tin(IV) oxide (SnO2) (No. 194); LDA; V/N 28.3 Å³ per atom [experiment: SnO2 (P42/mnm): volume 11.91 Å³/atom (diffraction)]
elemental silicon (Si); PET-OMAD-S (machine-learned potential); V/N 20.1 Å³ per atom [experiment: volume 20.02 Å³/atom (diffraction)]